formula  symmetry  system  functional  remark  result  measured
Na3H6TaO7  R3, no. 146  -  PBE  -  electron effective mass m* 0.54 m_0  -
KLaTiO4  P4/nmm, no. 129  -  LDA  -  mean atomic volume 14 Å³ per atom  volume = 14.20 Å³/atom (298 K, diffraction)
In2Ga2AlSb5  C222, no. 21  -  PET-OMAD-S (machine-learned potential)  -  ΔEf -0.1 eV atom⁻¹  -
HfO2  P4_2/nmc, no. 137  +2% (001) biaxial strain, out-of-plane dimension fixed  PET-OMat-S (machine-learned potential)  -  E_strain 16.00 meV per atom; mean biaxial stress (tension positive) 10.92 GPa  -
FeCoB  Pbcm, no. 57  [001] axis strained uniaxially by -0.75%  MACE-MPA-0 (machine-learned potential)  -  E_strain 0.498 meV per atom; σ (uniaxial, tension positive) -2.433 GPa  -
Ti4CdAlC2  P-6m2, no. 187  -  MACE-MPA-0 (machine-learned potential)  -  C44 63.80 GPa  -
WMo  Ama2, no. 40  +3.6% (010) biaxial strain  PBEsol  -  cell parameter a 5.179 Å; b-axis length 6.875 Å; unit-cell edge length c 7.359 Å; calculated density 14.18 g cm⁻³; average nearest-neighbor distance ⟨dNN⟩ 2.587 Å; distance from molybdenum to the closest atom in its first coordination shell 2.515 Å  -
HfPbSi2N4O2  P1, no. 1  -  SevenNet-l3i5+D3(BJ) (machine-learned potential)  -  Voigt–Reuss–Hill shear modulus 47.30 GPa; Young's modulus E in the Hill approximation 121.2 GPa  -
Sn3S2Se  P-3m1, no. 164  -  PBEsol  -  lowest zone-center optical phonon frequency (negative if imaginary) 28.73 cm⁻¹  -
HfTa4W2C7  R3m, no. 160  -  r2SCAN  -  ΔEf -0.5 eV atom⁻¹  -
Al4Sb3P  P-43m  -3% biaxial strain in the (001) plane, other dimensions held  HSE06@PBE  -  calculated minimum direct band gap 1.304 eV  -
BaSrMn2O6  Fm-3m, no. 225  -  PBEsol  not the ground state  Voigt–Reuss–Hill shear modulus 115.5 GPa; Young's modulus E in the Hill approximation 285.9 GPa; C11 316.6 GPa; C12 113.9 GPa; C44 126.0 GPa; largest local spin magnetic moment μ_spin 2.374 μB  -